F<sub>8</sub>Mn<sub>3</sub>Ni (P2/m); SevenNet-l3i5 (machine-learned potential); bulk modulus: 88 GPa
Ni<sub>2</sub>Si (Fm-3m); SevenNet-l3i5 (machine-learned potential) (remark: without LO-TO splitting); highest zone-center phonon frequency: 335 cm-1
CdMgO<sub>3</sub>Zn (Cm), shear strain of +1.5% between the [010] and [001] directions; HSE03; theoretical band gap: 2.19 eV
CdI2-type PtSe<sub>2</sub>, (0001) biaxial strain, ε = +2%; LDA (remark: without LO-TO splitting); highest zone-center phonon frequency: 219 cm-1
GeN<sub>8</sub>Si<sub>5</sub> (I-4); PBEsol; mean electron effective mass: 0.66 m_e
HfZrFe2Si2 (P-62m); SevenNet-l3i5 (machine-learned potential); bulk modulus: 181 GPa
BiSb (Fm-3m); PBE+D4 (remark: doubtful); density of states within about 0.2 eV of the Fermi level: 0.229 states/eV per atom
FeMnP (P4/nmm); LDA; density of states within about 0.4 eV of the Fermi level: 0.899 states/eV per atom; largest spin moment on one atom: 2.186 μB; vs lab value: FeMnP (Pnma): ordered moment 2.6 μB (for Mn)
pyrochlore La<sub>2</sub>O<sub>7</sub>Ti<sub>2</sub>, uniaxially strained by +1.5% along [110]; PET-OMAD-S (machine-learned potential); energy relative to the unstrained cell: 1.461 meV/atom; uniaxial stress, positive in tension: 2.312 GPa
bcc Co; LDA; density of states within about 0.2 eV of the Fermi level: 1.566 states/eV per atom; mean Fermi velocity: 2.924 10⁵ m/s; spin polarisation near the Fermi level: -79.54 %; largest spin moment on one atom: 1.609 μB; vs lab value: Co (Im-3m): ordered moment 1.7 μB (film, for Co)
Sn8STe7 (Pmmm), -3% biaxial strain in the (100) plane, other dimensions held; PBEsol; mean distance to the nearest neighbour: 2.977 Å; shortest distance from Sn to its first shell of neighbours: 2.854 Å; longest distance from Sn to its first shell of neighbours: 3.183 Å
Al<sub>7</sub>Co<sub>2</sub>Ni<sub>5</sub> (P2/m); MEAM (force field); bulk modulus: 158 GPa